First-principles data

HfLuMg₆ in P6̄m2
functional: PBE
volume: 23.3 Å³/atom

Ga₈P₃As₅ in Amm2
functional: PBEsol
volume: 21.7 Å³/atom

L12 Ag3Au in Pm-3m
functional: WC
volume: 16.8 Å³/atom

titanium orthosilicate in P2
functional: PBEsol
volume: 15.9 Å³/atom

HfCl in R-3m
functional: PBE+D3(BJ)
volume: 21.4 Å³/atom

SnSi₃C₄ in P4̄3m, [111] axis strained uniaxially by -1%
functional: LDA
volume: 11.1 Å³/atom

L12 Ni3Fe in Pm-3m
functional: MACE-MPA-0 (machine-learned potential)
volume: 11.2 Å³/atom
lab value: volume = 11.14 Å³/atom (diffraction)

TaPtTe4 in P2/m
functional: r²SCAN+rVV10
volume: 27.7 Å³/atom

Bi2RuFeO6 in C2/m, at 1.5 GPa
functional: AM05
volume: 12.0 Å³/atom

Ga₈P₃As₃Sb₂ in Pm
functional: PET-MAD-S 1.6 (machine-learned potential)
volume: 23.2 Å³/atom

baddeleyite-type titanium(IV) oxide in P2₁/c
functional: PBEsol
volume: 9.5 Å³/atom
lab value: volume = 8.68 Å³/atom (diffraction)

carborundum in P6̄m2
functional: GFN1-xTB (tight binding)
volume: 16.0 Å³/atom
lab value: SiC (24-layer polytype, R3m): volume = 10.37 Å³/atom (diffraction)

WHfSi₄ in F222
functional: MACE-MPA-0 (machine-learned potential)
volume: 14.8 Å³/atom

Ir₄TiSc in F4̄3m
functional: PET-MAD-S 1.6 (machine-learned potential)
volume: 16.2 Å³/atom

NaTi6Mn2O13 in R-3
functional: PBE+U
volume: 11.8 Å³/atom

Al₃Cu₄Ag₃ in P3m1, under biaxial strain of +4.5% in the (0001) plane
functional: PET-MAD-S 1.6 (machine-learned potential)
volume: 15.2 Å³/atom

La2FeAlO6 in P4/mmm
functional: PBEsol
volume: 10.8 Å³/atom

barium aluminum tantalate in P4/mmm
functional: r2SCAN
volume: 12.9 Å³/atom

Pb₂SSe in P3m1
functional: LDA
volume: 31.7 Å³/atom

NiPtFe₂ in Pmmm, under biaxial strain of +2% in the (001) plane
functional: SevenNet-0 (machine-learned potential)
volume: 12.7 Å³/atom

AlGaN₂ in Pmn2₁
functional: SevenNet-l3i5 (machine-learned potential)
volume: 11.2 Å³/atom

In3Al3N5P in P3m1
functional: r2SCAN
volume: 14.4 Å³/atom

In₆Se₇ in P2₁/m, at p = 2 GPa
functional: LDA
volume: 23.7 Å³/atom
lab value: In6Se7 (P21) at ambient pressure: volume = 25.55 Å³/atom (diffraction)

SnW₃S₆Se₂ in Pm
functional: optB88-vdW
volume: 20.6 Å³/atom

B2 RuSc in Pm3̄m, under biaxial strain of +1% in the (111) plane
functional: LDA
volume: 15.6 Å³/atom
lab value: unstrained RuSc (Pm-3m): volume = 16.43 Å³/atom (diffraction)

yttrium(III) phosphide in Fm3̄m
functional: SevenNet-l3i5 (machine-learned potential)
volume: 22.9 Å³/atom
lab value: volume = 22.57 Å³/atom (diffraction)

Ga₂Mg₃O₅Cl₂ in I4/mmm
functional: PBE+D3(BJ)
volume: 13.4 Å³/atom

ZnTe in F-43m, +0.75% biaxial strain in the (001) plane
functional: SCAN
volume: 28.1 Å³/atom
lab value: unstrained ZnTe (F-43m): volume = 28.22 Å³/atom (diffraction)

anatase-type zirconium(IV) oxide in I4₁/amd, under biaxial strain of -3% in the (110) plane
functional: PET-MAD-S 1.6+D3(BJ) (machine-learned potential)
volume: 14.0 Å³/atom
lab value: unstrained ZrO2 (P21/c): volume = 11.88 Å³/atom (diffraction)

Co₂PtSi₆ in Immm
functional: PW91
volume: 14.2 Å³/atom

VNbTa₂Ti₂C₆ in Amm2, [001] axis strained uniaxially by -4.5%
functional: r2SCAN
volume: 10.2 Å³/atom

tantalum(IV) carbide in P6₃/mmc
functional: PBEsol
volume: 11.5 Å³/atom
lab value: TaC (Fm-3m): volume = 11.04 Å³/atom (diffraction)